Computed values

We ran MACE-MPA-0 (machine-learned potential) on BaIrGeO6 (P312) and found that its elastic constant C44 is 30.59 GPa, its Poisson's ratio (Hill average) is 0.341, its longitudinal speed of sound in a polycrystal is 4.600 km/s, its transverse speed of sound in a polycrystal is 2.260 km/s and its elastic Debye temperature is 304.6 K.
We ran HSE06 on Ti2NbNi3Cu3Al3 (Imm2, No. 44) (at 20 gigapascals) and found that its calculated band gap is 0.00 eV.
We ran rev-vdW-DF2 on gray As (R-3m, No. 166) (biaxial ε_∥ = +2.4%, (0001) plane) and found that its calculated band gap is 0.00 eV. When unstrained As (amorphous) is measured, the band gap is 1.18 eV (300 K).
We ran r²SCAN on PbVO3 (P21/m, No. 11) (AFM stacking of FM (010) layers) and found that its density is 6.843 g/cm³ and its mean distance to the nearest neighbour is 1.881 Å.
When FeAu2In (Pmmm) (+3% uniaxial strain along [100], other dimensions held) is calculated with PBEsol+DMFT, the largest lasting moment of a d shell in the paramagnet is 2.515 μB and the largest instantaneous moment of a d shell is 2.690 μB.
When Cu2Fe5Pd (Imm2, No. 44) is calculated with PBEsol, the density of states within about 0.2 eV of the Fermi level is 0.898 states/eV per atom, the spin polarisation near the Fermi level is -54.08 % and the largest spin moment on one atom is 2.646 μB.
When CrRu2 (C2/m, No. 12) (biaxial ε_∥ = -2.4%, (001) plane) is calculated with rev-vdW-DF2, the calculated band gap is 0.00 eV.
We ran vdW-DF3-opt2 on B2 FeSi (biaxial ε_∥ = +1.5%, (111) plane) and found that its volume is 10.4 Å³/atom.
We ran PBEsol on InMgSb (R3m, No. 160) (biaxial ε_∥ = -1.2%, (0001) plane) and found that its volume is 26.7 Å³/atom.
When Ta4Co5P5 (I-4, No. 82) (at 4 gigapascals) is calculated with PET-OMat-S (machine-learned potential), the volume is 14.6 Å³/atom.
We ran rVV10 on C2H6Cl2SO (P21, No. 4) (at 6 gigapascals) and found that its volume is 10.0 Å³/atom.
When YF3 (P63/mmc, No. 194) is calculated with HSE06+BSE, the binding energy of the lowest direct exciton is 1.748 eV, the energy of the lowest bright exciton is 8.241 eV and the refractive index at 589 nm with excitons is 1.673. Experiment gives YF3 (Pnma) a refractive index of 1.46 (at 2500 nm).
When NbSn2SSe5 (P3m1, No. 156) is calculated with r2SCAN+rVV10, the density of states within about 0.2 eV of the Fermi level is 0.275 states/eV per atom.
We ran PBEsol on inverse Heusler Fe2CoGe ((110) plane strained biaxially by +2%, remaining dimensions unchanged) and found that its calculated band gap is 0.00 eV.
We ran HSE06+D3 on C4H10N2O4 (P212121, No. 19) (biaxial ε_∥ = -1.5%, (001) plane) and found that its calculated smallest direct gap is 6.726 eV and its hole mass (harmonic mean over directions) is 4.715 m_e. In experiments on unstrained C4H10N2O4 (P212121), the optical gap is 5.1 eV (single crystal, UV-vis absorbance and diffuse reflectance edge).
When Nb3Ru4Al (R-3m, No. 166) (in the Nb3Ru4In lattice) is calculated with PET-MAD-S 1.6 (machine-learned potential), the elastic constant C44 is 67.40 GPa, the Poisson's ratio (Hill average) is 0.326, the longitudinal speed of sound in a polycrystal is 5.342 km/s, the transverse speed of sound in a polycrystal is 2.712 km/s and the elastic Debye temperature is 358.0 K.